{"compound": "TiSi2", "space_group": "Fm-3m", "method": "DFT-r2SCAN", "magnetization M [μB per atom]": 0.24}
{"compound": "Hg2STe", "space_group": "P-4m2", "method": "DFT-PBEsol", "atomic volume [Å³ per atom]": 29.7}
{"compound": "2H-WSe2", "experiment": "WSe2 (single layer, P63/mmc): hole mass = 0.54 m_e (monolayer, film, ARPES)", "method": "GFN1-xTB (tight binding)", "hole eff. mass (directional harmonic avg.) [m₀]": 0.769}
{"compound": "MgAgB2", "space_group": "P-6m2", "system": "at p = 6 GPa", "method": "MS2", "electronic DOS in a window of about ±0.2 eV centered on the Fermi energy [states/eV per atom]": 0.288, "mean Fermi velocity ⟨v_F⟩ [10⁵ m/s]": 7.872}
{"compound": "Zr3Si4C3Ge4", "space_group": "R3m", "method": "r2SCAN+rVV10", "electronic DOS in a window of about ±0.4 eV centered on the Fermi energy [states/eV per atom]": 0.403}
{"compound": "CsO3Cl", "space_group": "Pmn21", "system": "(100)-plane biaxial strain: +4.5%, cell clamped out of plane", "method": "DFT-PBE", "strain energy per atom [meV per atom]": 2.109, "average in-plane stress (tensile positive) [GPa]": 0.444}
{"compound": "Ag3Ni3Sn2", "space_group": "Pm", "method": "PET-OMat-S (machine-learned potential)", "atomic volume [Å³ per atom]": 16.1}
{"compound": "HfTiGe2O8", "space_group": "Pm", "system": "+2.4% axial strain along [010] at fixed cross-section", "method": "MACE-MPA-0 (machine-learned potential)", "remark": "doubtful", "strain energy per atom [meV per atom]": 5.406, "uniaxial stress σ (positive in tension) [GPa]": 4.021}
{"compound": "BiFeO3", "space_group": "R3c", "experiment": "a = 5.58, c = 13.874 Å (rhombohedral R3c, powder, XRD Rietveld), density = 8.37 g/cm³", "method": "DFT-PBEsol", "remark": "not the ground state", "unit cell dimension a [Å]": 5.461, "c-axis lattice parameter [Å]": 13.38, "mass density [g/cm3]": 9.021, "average nearest-neighbor distance [Å]": 2.030, "min. Bi–1NN distance [Å]": 2.372, "longest Bi bond length in the first coordination shell [Å]": 2.434}
{"compound": "monoclinic Nb6C5", "method": "DFT (LDA)", "formation enthalpy [eV atom⁻¹]": -0.70}
{"compound": "Y2InGaO6", "space_group": "P-6m2", "system": "-1% biaxial strain in the (0001) plane", "method": "MACE-MPA-0 (machine-learned potential)", "atomic volume [Å³ per atom]": 13.6}
{"compound": "AlTaN2O", "space_group": "C2/m", "system": "(001) in-plane biaxial strain of +2.4%", "method": "LAK", "computed minimum direct band gap [eV]": 2.029}
{"compound": "Hf2VTaSi4", "space_group": "Pmmm", "method": "PET-MAD-S 1.6 (machine-learned potential)", "formation enthalpy [eV atom⁻¹]": -0.28}
{"compound": "ZnSnSb2", "space_group": "I-42d", "system": "at 4 GPa", "method": "MACE-MPA-0 (machine-learned potential)", "remark": "without LO-TO splitting", "maximum zone-center phonon frequency (no LO-TO splitting) [cm^-1]": 221}
{"compound": "ScGe2SbTe5", "space_group": "P3m1", "method": "rVV10", "G_VRH [GPa]": 21.70, "E_VRH [GPa]": 55.44, "C11 [GPa]": 77.31, "C12 [GPa]": 22.44, "C13 [GPa]": 27.13}
{"compound": "Ge3N4", "space_group": "I-43d", "experiment": "Ge3N4 (phase not stated): formation enthalpy = -65.3 kJ/mol (298 K)", "method": "MACE-MPA-0+D3(BJ) (machine-learned potential)", "formation enthalpy [eV atom⁻¹]": -0.15}
{"compound": "HfSnS4", "space_group": "P-3m1", "method": "LDA (VWN)", "computed minimum direct band gap [eV]": 1.454}
{"compound": "MnVN2", "space_group": "R-3m", "system": "under uniaxial strain of -1% in the [11-20] direction", "method": "DFT-PBE", "atomic volume [Å³ per atom]": 8.7}
{"compound": "SnO2", "space_group": "P3121", "experiment": "SnO2 (rutile, P42/mnm): band gap = 3.8 eV (powder, UV-vis-NIR diffuse reflectance)", "method": "DFT-HSE06", "computed minimum direct band gap [eV]": 3.351}
{"compound": "MnCo4Ni3", "space_group": "P-4m2", "system": "under uniaxial strain of -2% in the [001] direction", "method": "MACE-MPA-0 (machine-learned potential)", "atomic volume [Å³ per atom]": 11.1}
{"compound": "klockmannite CuSe", "space_group": "P63/mmc", "experiment": "volume = 19.31 Å³/atom (diffraction)", "method": "DFT (LDA)", "atomic volume [Å³ per atom]": 18.8}
{"compound": "Rb3Ge3Br2ClI6", "space_group": "Cm", "system": "(001) in-plane biaxial strain of +1.5%", "method": "DFT-PBE", "conduction-band effective mass [m₀]": 0.07}
{"compound": "MgCdZn4O6", "space_group": "Cm", "method": "DFT-PBEsol", "formation enthalpy [eV atom⁻¹]": -1.67}
{"compound": "Zr3CN", "space_group": "R3c", "system": "+2% biaxial strain in the (10-10) plane", "method": "DFT-PBE", "c-axis lattice parameter [Å]": 16.27, "mass density [g/cm3]": 6.487, "average nearest-neighbor distance [Å]": 2.296, "min. C–1NN distance [Å]": 2.311, "longest C bond length in the first coordination shell [Å]": 2.381, "strain perpendicular to the (10-10) plane [%]": -1.653}
{"compound": "rutile HfO2", "space_group": "P42/mnm", "system": "+3.6% axial strain along [100] at fixed cross-section", "experiment": "unstrained HfO2 (phase not stated): band gap = 5.8 eV", "method": "DFT-PBEsol", "computed E_gap [eV]": 3.77}
{"compound": "HfS2", "system": "2D form", "method": "DFT-PBE", "computed minimum direct band gap [eV]": 2.088}
{"compound": "NaLiAl2O4", "space_group": "C2/m", "method": "DFT-PBEsol", "atomic volume [Å³ per atom]": 8.9}
{"compound": "ZrTiN2", "space_group": "P4/mmm", "method": "DFT-PBEsol", "formation enthalpy [eV atom⁻¹]": -1.85}
{"compound": "Hf2N2O", "space_group": "P21/m", "method": "MACE-MPA-0 (machine-learned potential)", "atomic volume [Å³ per atom]": 12.5}
{"compound": "Ga5AlN6", "space_group": "P3m1", "method": "GFN1-xTB (tight binding)", "atomic volume [Å³ per atom]": 12.9}
{"compound": "TaNb2VO10", "space_group": "Pm", "system": "under uniaxial strain of -0.75% in the [100] direction", "method": "r2SCAN+D3(BJ)", "longest Ta bond length in the first coordination shell [Å]": 2.164, "⟨ε_⊥⟩ [%]": 0.298}
{"compound": "CdSnSiGeO7", "space_group": "P1", "system": "under uniaxial strain of +1.2% in the [010] direction", "method": "DFT-r2SCAN", "strain energy per atom [meV per atom]": 0.697, "uniaxial stress σ (positive in tension) [GPa]": 1.649}